| compound | symmetry | case | method | volume [Å³/atom] | experimental value |
|---|---|---|---|---|---|
| 2H-silicon carbide | P6₃mc, hexagonal | biaxially strained by -0.8% in the (112̄0) plane | MEAM (force field) | 10.2 | unstrained SiC (P63mc): volume 10.34 Å³/atom (diffraction) |